First-principles data

Task: estimate the DFT-LDA result for beta-cristobalite silica [I-42d] (biaxially strained by +2% in the (001) plane).
Answer: volume per atom 13.4 Å³ per atom
When unstrained SiO2 (P3221) is measured, the volume is 12.55 Å³/atom (diffraction).

Q: What does DFT (PBE) give for cubic AuLi3 [Fm-3m]?
A: The volume per atom is 15.6 Å³ per atom.
In the lab, it shows a volume of 15.64 Å³/atom (diffraction).